At the r2SCAN+rVV10 level, Ba1 Ca1 O6 Zr2 in Amm2 shows a calculated lowest direct bandgap of 4.271 eV.
At the DFT-r2SCAN level, Cd2 Li1 Ru1 in Fm-3m shows a mean magnitude of the group velocity on the Fermi surface of 4.616 10⁵ m/s.
At the LAK level, Al2 Cd1 O4 in Fd-3m (on the lattice of CdGa2O4) shows an average electron effective mass of 0.31 m₀.
According to DFT-r2SCAN, Cr1 Hf2 N5 Nb2 in I4/mmm has a net magnetic moment μ of 0.25 Bohr magnetons per atom.
At the PET-OMAD-S (machine-learned potential) level, Mo1 Nb1 in Cmm2 (-0.5% biaxial strain in the (001) plane) shows an E_strained − E_unstrained of 0.668 meV per atom and an average in-plane stress (σxx + σyy)/2 (tensile > 0) of -1.288 GPa.
In experiments on RbI (Fm-3m), the highest zone-centre phonon is 76 cm⁻¹ (film, far-infrared transmission). At the DFT-PBE level, CsCl-type RbI (-2% biaxial strain in the (001) plane) (remark: without LO-TO splitting) shows a highest optical phonon frequency at Γ of 64 cm⁻¹.
At the PBE+D3(BJ) level, As1 Nb1 Se2 Te2 in P-6m2 shows a density of 6.811 g/cm³, an average nearest-neighbor distance of 2.730 Å, an a-axis length of 3.494 Å, a c-axis lattice parameter of 13.39 Å and an average As-site bond length (12 nearest neighbors) of 3.173 Å.
According to DFT-PBEsol, Ba2 O6 Sn1 Zr1 in P4/mmm has a modulus of rigidity (Hill average) of 96.80 GPa, a modulus of elasticity (Hill average) of 241.1 GPa, an isotropic Poisson ratio (VRH) of 0.245, a longitudinal sound velocity vl (polycrystalline) of 6.531 km s⁻¹ and a polycrystalline transverse sound velocity of 3.794 km s⁻¹.
At the DFT (LDA) level, Co4 Mo1 Ni2 Ta1 in Amm2 (+1.6% biaxial strain in the (010) plane, other dimensions held) shows an average nearest-neighbor distance of 2.456 Å, a minimum distance from Ni to its nearest neighbors of 2.427 Å and a largest Ni–ligand distance in the first coordination shell of 2.644 Å.
At the DFT-PBEsol level, C2 Hf1 N3 Zr4 in R3m (at 8 GPa) shows an a-axis length of 3.217 Å, a c-axis lattice parameter of 39.34 Å, a density of 8.609 g/cm³, an average nearest-neighbor distance of 2.260 Å and an average Zr-site bond length (6 nearest neighbors) of 2.279 Å.
When S2 W1 (3R, R3m) is measured, the electronic permittivity is 6.8 (along c, from reflectance at 0.83 um, at liquid-nitrogen temperature). According to PBE+D3(BJ), S2 W1 in P6_3/mmc has a lowest ω_opt(Γ) (< 0 if imaginary) of 30.18 cm⁻¹ and a relative permittivity εr (electronic contribution, averaged over directions) of 11.61.
According to DFT-PBEsol, a sheet of WMoO6 (+1.6% biaxial strain in its plane) (remark: doubtful) has a conduction band minimum below the vacuum level of 6.76 eV.
At the DFT-PBE level, BiRuO3 in R3m shows an a-axis length of 5.782 Å, a c-axis lattice parameter of 6.964 Å, a density of 8.845 g/cm³ and an average nearest-neighbor distance of 2.067 Å.
At the DFT-r2SCAN level, Bi1 Na1 Te2 in P4/mmm shows an average volume per atom of 31.8 Å3/atom.
At the DFT-PBE level, a sheet of ZrSnTe4 (-2% biaxial strain in its plane) shows an electron work function of 5.13 eV.
According to DFT-r2SCAN, CuAl3 in P4/mmm has an average volume per atom of 14.6 Å3/atom.
In the lab, CaPd (Pm-3m) shows a = 3.518 Å (cP2). According to DFT-PBEsol, CsCl-type CaPd in Pm-3m has a density of 5.808 g/cm³, an average nearest-neighbor distance of 3.008 Å, an a-axis length of 3.473 Å and an average Pd-site bond length (8 nearest neighbors) of 3.008 Å.
At the LAK level, Cd1 Sb2 Zn2 in P-3m1 shows a density of states within about 0.2 eV of the Fermi energy of 0.217 states/eV per atom.
At the PET-OMAD-S (machine-learned potential) level, a 2D slab of Se1 Te1 Zr1 (-2% biaxial strain in its plane) shows an E_strained − E_unstrained of 5.988 meV per atom and an average in-plane stress (tensile positive) of -1.219 N/m.
At the RPBE level, H2 Nb1 Sc1 in Pmmm (+0.8% uniaxial strain along [100]) (remark: doubtful) shows a mean magnitude of the group velocity on the Fermi surface of 3.154 10⁵ m/s.
According to DFT-r2SCAN, Cs2 O12 Sr1 V4 in P4/mmm has an average electron effective mass of 2.39 m₀.
At the DFT-PBEsol level, Al1 Ti1 in Cmmm (on the lattice of MoAl) (remark: doubtful) shows a mean magnitude of the group velocity on the Fermi surface of 3.491 10⁵ m/s.
According to DFT (LDA), Pb2Sn4S3Se3 in Pm (-1% uniaxial strain along [001]) has an average volume per atom of 24.8 Å3/atom.
At the PW91 level, Hf1 O8 Zr3 in Amm2 (-1% uniaxial strain along [100]) shows a calculated energy band gap of 4.03 eV.
According to DFT-PBEsol, Co3 Cu1 in P4/mmm (remark: without LO-TO splitting) has a highest optical phonon frequency at Γ of 269 cm⁻¹.
At the PET-OMat-S+D3(BJ) (machine-learned potential) level, In3 N8 V3 in P-6 (remark: without LO-TO splitting) shows a highest optical phonon frequency at Γ of 898 cm⁻¹.
According to DFT-PBEsol, Cr2FeRuN in P4/mmm has a density of states within about 0.2 eV of the Fermi energy of 1.191 states/eV per atom, a modulus of rigidity (Hill average) of 181.3 GPa, a modulus of elasticity (Hill average) of 456.8 GPa, an elastic constant C11 of 617.1 GPa, an elastic constant C12 of 163.5 GPa and an elastic constant C13 of 167.6 GPa.
Measurements on unstrained GaSb (zincblende, F-43m) find a density of 5.62 g/cm³. According to DFT-PBE, zinc-blende GaSb (+1.5% uniaxial strain along [110]) has a density of 5.257 g/cm³, an average nearest-neighbor distance of 2.692 Å, a minimum distance from Ga to its nearest neighbors of 2.692 Å, a largest Ga–ligand distance in the first coordination shell of 2.705 Å and an average transverse strain of -0.348 %.
According to AM05, Mn1 Ni5 Pt1 Ru1 in Immm has a net magnetic moment μ of 0.91 Bohr magnetons per atom.
According to rSCAN, SnTe2 in Fd-3m has a density of states within about 0.4 eV of the Fermi energy of 0.524 states/eV per atom.
At the DFT (LDA) level, NbSnS4 in P-6m2 shows a density of states within about 0.2 eV of the Fermi energy of 0.520 states/eV per atom.
At the DFT (LDA) level, Mo4 S1 Se1 in P3m1 shows a calculated energy band gap of 0.00 eV.